Computed values

When In in I4/mmm is calculated with r²SCAN+D3(BJ), the volume is 25.7 Å³/atom. In the lab, In (I4/mmm) shows a volume of 26.02 Å³/atom (diffraction).
We ran mBJ on ordered Sr₀.₅Ca₀.₅SnO₃ in P4/mmm (using the SrPbSn₂O₆ cell parameters) (remark: doubtful) and found that its hole mass (harmonic mean over directions) is 1.274 m_e.
We ran DFT-PBEsol on hcp scandium in P6₃/mmc (under an applied pressure of 6 GPa) and found that its change in volume is -8.633 %.
When ZrTaNb2N4 in P3m1 is calculated with SevenNet-l3i5 (machine-learned potential), the shear modulus (Hill average) is 146.7 GPa, the Young's modulus (Hill average) is 380.9 GPa, the elastic constant C11 is 516.1 GPa, the elastic constant C12 is 223.0 GPa, the elastic constant C13 is 214.4 GPa and the elastic constant C33 is 499.4 GPa.
We ran DFT-PBEsol on CaSnHfTiO6 in F-43m and found that its formation energy is -2.85 eV/atom.
When MgRuP₂ in R3m (using the CdRuP₂ cell parameters) is calculated with DFT-r2SCAN (remark: doubtful: the average over energy may be far from the value at the Fermi level itself, and can even change the other way), the density of states within about 0.2 eV of the Fermi level is 0.825 states/eV per atom.
We ran DFT-PBE on CrVSe₄ in Imma (under an applied pressure of 1 GPa) and found that its magnetic moment is 0.53 μB/atom.
When TaMoS₄ in P6̄m2 (-1.2% biaxial strain parallel to (0001)) is calculated with DFT (LDA), the density of states within about 0.2 eV of the Fermi level is 0.391 states/eV per atom.
When an atomically thin sheet of ordered Hg₀.₅Zn₀.₅Br₂ (using the HgZnCl₄ cell parameters) is calculated with PBE+D3(BJ), the ionization potential is 6.69 eV.
When MnGaNbO₅ in C2/c is calculated with DFT-r2SCAN, the largest spin moment on one atom is 4.560 μB.
When AlBN2 in P-62m is calculated with rev-vdW-DF2, the computed smallest direct gap is 2.653 eV.
We ran DFT-PBEsol on NbCoCu in Imma and found that its magnetic moment is 0.08 μB/atom.